## Ca6PtTe2 (P-62m, no. 189)
r²SCAN+rVV10 results
average QTAIM charge of Ca: 1.24 e
average QTAIM charge of Pt: -3.78 e
average QTAIM charge of Te: -1.84 e

## CrLa2ScSe6 (P2_1/c, no. 14)
r²SCAN results
T_Curie: 13 K
T_MF: 18 K
Curie–Weiss θ: 18 K
bandwidth of the spin-wave dispersion: 4.7 meV
spin wave stiffness D: 20 meV Å²
exchange stiffness: 0.10 pJ/m

## Na2(OH)F (P21/m)
r²SCAN+rVV10 results
n(O 2p) per atom summed over filled states: 5.2
barycentre of the filled part of the O 2p band referenced to the valence band edge E_v: -1.57 eV
n(H 1s) per atom summed over filled states: 0.3
barycentre of the filled part of the H 1s band referenced to the valence band edge E_v: -4.67 eV
n(F 2p) per atom summed over filled states: 5.8
barycentre of the filled part of the F 2p band referenced to the valence band edge E_v: -2.65 eV

## CoGeTi4 (P4/mcc, no. 124)
r²SCAN results
calculated energy band gap: 0.00 eV

## Eu8(CN)(CN2)3I9 (P3m1)
r²SCAN+rVV10 results
calculated min. direct gap: 0.73 eV
calculated E_g (with SOC): 0.43 eV

## AlLa4 (I4/m, no. 87)
r²SCAN results
remark: metallic, and in good metals electrons carry most of the heat
bulk/shear modulus ratio: 1.80
longitudinal wave speed c_L: 3.21 km s⁻¹
sound velocity v_T (shear mode): 1.81 km s⁻¹
average sound speed v_avg: 2.01 km s⁻¹
Debye temperature T_D: 189 K
minimum lattice contribution to the thermal conductivity: 0.38 W m-1 K-1

## lanthanum(III) phosphate (LaPO4) (Pnma, no. 62)
r²SCAN results
volume: 14.9 Å³/atom
experiment: LaPO4 (P21/c): volume 12.74 Å³/atom (diffraction)

## Cu2F5Li (Cmcm, no. 63)
r²SCAN results
volume: 11.9 Å³/atom

## HgSb2 (I4_1/amd, no. 141)
r²SCAN+rVV10 results
partial DOS of Hg 5d states at E_F per eV and Hg atom: 0.026
partial DOS of Sb 5s states at E_F per eV and Sb atom: 0.031
partial DOS of Sb 5p states at E_F per eV and Sb atom: 0.41

## CrMnNb2 (P4/mmm, no. 123)
r²SCAN results
average QTAIM charge of Nb: 0.53 e
average QTAIM charge of Cr: -0.34 e
average QTAIM charge of Mn: -0.73 e

## CuGeSe4Zn2 (I-42m, no. 121)
r²SCAN results
n(Cu 3d) per atom summed over filled states: 9.8
DOS-weighted average of E − E_F over occupied Cu 3d states: -2.41 eV
n(Zn 3d) per atom summed over filled states: 10
DOS-weighted average of E − E_F over occupied Zn 3d states: -7.79 eV
n(Ge 4s) per atom summed over filled states: 1.7
DOS-weighted average of E − E_F over occupied Ge 4s states: -8.33 eV

## Ge3MoNi12 (P4/mmm, no. 123)
r²SCAN results
partial DOS of Mo 4d states at E_F per eV and Mo atom: 2.01
partial DOS of Ni 3d states at E_F per eV and Ni atom: 0.50
partial DOS of Ge 4s states at E_F per eV and Ge atom: 0.012
partial DOS of Ge 4p states at E_F per eV and Ge atom: 0.26

## AgBr5CdK2 (Cmc2_1, no. 36)
r²SCAN+rVV10 shifted to the HSE06 gap results
optical absorption edge at 1 μm⁻¹ (direct transitions only): 3.77 eV
calculated absorption onset energy minus bandgap: 0.35 eV
optical absorption edge at 10 μm⁻¹ (direct transitions only): 4.83 eV
direct absorption coefficient at 589 nm: 0.00 per μm
theoretical maximum power conversion efficiency of a 0.5 μm thick solar cell from direct absorption: 0.6 %

## Ba2N2PtRh (Pmmm, no. 47)
r²SCAN results
CIELAB lightness: 63
a* coordinate in CIELAB color space: 14
color parameter b*: -2
CIE 1976 a,b chroma: 14

## Ir5Ta4Zn (P4/mmm, no. 123)
r²SCAN results
formation energy: -0.59 eV atom⁻¹

## K2CdI2F2 (I4/mmm)
r²SCAN+rVV10 results
volume: 26.1 Å³/atom